compound & symmetry & case & experimental value & theory & calculated electronic band gap [eV] \\
\hline
BeCl₂ & P3₁21 & - & - & HSE06@PBE & 7.86 \\
Sr₂TiSnO₆ & Fm-3m & - & - & mBJ & 3.79 \\
ScGaAl₂N₄ & Cm & +2.4% (010) biaxial strain & - & HSE06 & 3.76 \\
FeBr3 & R-3 & +2.4% biaxial strain in the (0001) plane, other dimensions held & - & HSE03 & 2.01 \\
Sr₂HfSnO₆ & P4/m & - & - & HSE06@PBE & 5.39 \\
β-Si₃N₄ & - & +1.6% biaxial strain parallel to (0001), zero out-of-plane strain & unstrained Si3N4 (amorphous): band gap 5.0 eV (approximate value) & PBE+D3 & 4.31 \\
Pb₂ZrSnO₆ & I4mm & same cell size and shape as Pb₂TiSnO₆ & - & PBEsol & 2.38 \\
Ti2CN & P4/mmm & at 8 GPa & - & r2SCAN & 0.00 \\
CaSc₂HfO₆ & P4/mmm & - & - & HSEsol & 2.79 \\
Al₃As₂Sb & Imm2 & - & - & HSE06 & 1.76 \\
L10 AuCu & P4/mmm & +1% biaxial strain in the (001) plane & - & r²SCAN+D4 & 0.00 \\
Mg₃ZnF₈ & C2/m & - & - & HSE06 & 8.26 \\
In₆GaP₇ & R3m & same cell size and shape as In₆GaAs₇ & - & MS2 & 0.44 \\
Cu₃Ge & Pmmn & same cell size and shape as Cu₃Sn & - & PBE & 0.00 \\
InSbSTe₂ & - & free-standing 2D crystal, same cell size and shape as BiSbSTe₂ & - & PBE & 0.57 \\
spinel HgCr₂S₄ & - & -1% uniaxial strain parallel to [001] & unstrained HgCr2S4 (Fd-3m): optical gap 1.4 eV (optical absorption edge) & PBEsol & 0.00 \\
Pd₃Ni₃Sn₂ & Pmm2 & - & - & PBE & 0.00 \\
PbHg₅S₆ & Pm & - & - & PBEsol+D3(BJ) & 0.26 \\
HfZrO₄ & Pmmn & -0.8% uniaxial strain parallel to [001] & - & PBE & 4.14 \\
SrAl₂PbO₆ & I-42m & - & - & r2SCAN & 0.24 \\
Ge₄SSe₇ & C2 & - & - & HSE06@PBE & 2.59 \\
Si₂CGe & Cm & +2.4% uniaxial strain parallel to [100] & - & GFN1-xTB (tight binding) & 0.00 \\
CoAgCu2 & P4/mmm & at 5 GPa & - & r²SCAN+rVV10 & 0.00 \\
AlTaO₄ & C2/m & +4.5% shear deformation between [010] and [001] & - & HSE06@PBE & 5.93 \\
Fe₅B₂Si & I4/mcm & +0.75% uniaxial strain parallel to [001] & unstrained Fe5B2Si (I4/mcm): band gap 0 eV (metallic, no gap) & PBEsol & 0.00 \\
ZrS₂ & - & free-standing 2D crystal, biaxial strain ε∥ = +2% & - & PBE & 1.40 \\
MnO & R-3m & - & MnO (Fm-3m): band gap 3.6 eV (298 K) & r2SCAN & 1.82 \\
HfPtSe₁₀ & - & free-standing 2D crystal & - & HSE06 & 0.00 \\
TiAs & Fm-3m & on the lattice of ZrAs & unstrained TiAs (P63/mmc): band gap 0 eV (metallic, no gap) & PBEsol & 0.00 \\
HfZr₂Nb₂O₁₀ & R-3m & +2% (0001) biaxial strain & - & vdW-DF-C09 & 0.00 \\
TaVRe & Imma & same cell size and shape as HfVRe & - & PBE & 0.00 \\
MgZnO₂ & R-3m & - & Mg0.5Zn0.5O (alloy): band gap 4.5 eV (film, metastable solid solution) & HSE06@PBE & 4.19 \\